{"compound": "wurtzite AlAs", "method": "DFT-LDA", "elastic constant C33 [GPa]": 154.3, "elastic constant C44 [GPa]": 32.11, "Poisson's ratio (Hill average)": 0.278, "Vickers hardness (empirical estimate) [GPa]": 5.990, "longitudinal speed of sound in a polycrystal [km/s]": 5.837, "transverse speed of sound in a polycrystal [km/s]": 3.239, "measured": "AlAs (F-43m): longitudinal speed of sound = 5.7 km/s (approximate, derived from GaAs/AlAs superlattice line frequencies with elastic model, along growth axis, Raman folded acoustic phonons); AlAs (sphalerite, F-43m): microindentation hardness = 5 GPa (50 g load); AlAs (zincblende, F-43m): Poisson's ratio = 0.3"}
{"compound": "Cs2TlFeF6", "space_group": "Fm-3m", "method": "SevenNet-0 (machine-learned potential)", "volume [Å³ per atom]": 20.7}
{"compound": "Ga2Al5P2As5", "space_group": "R3m", "method": "PET-MAD-S 1.6 (machine-learned potential)", "elastic Debye temperature [K]": 391.0}
{"compound": "TiO2", "space_group": "P3221", "system": "+0.8% isotropic strain within the (0001) plane", "method": "DFT (PBE)", "volume [Å³ per atom]": 20.2, "measured": "unstrained TiO2 (P42/mnm): volume = 10.40 Å³/atom (diffraction)"}